Simulation summary

We ran PBE on AgTe3 in Im-3m, cubic and found that its atomic volume is 29.0 Å3/atom. In the lab, AgTe3 (R3m) shows a volume of 28.44 Å³/atom (diffraction). When delta-tungsten mononitride in P-6m2, hexagonal is calculated with revPBE, the density of states within about 0.2 eV of the Fermi energy is 0.528 states/eV per atom and the average Fermi velocity is 6.882 10⁵ m/s. When Ga2TeSe in P-3m1, trigonal (+3.6% biaxial strain in the (0001) plane) is calculated with PBE+D3(BJ), the lowest Γ-point phonon frequency excluding acoustic modes (imaginary reported as negative) is 12.79 cm^-1. When AlPtNb6 in Pm-3, cubic (on the lattice of Mo6PtAl) is calculated with PBE, the mean NN distance is 2.563 angstrom and the average distance from the Nb site to its 14 nearest neighbors is 2.900 angstrom.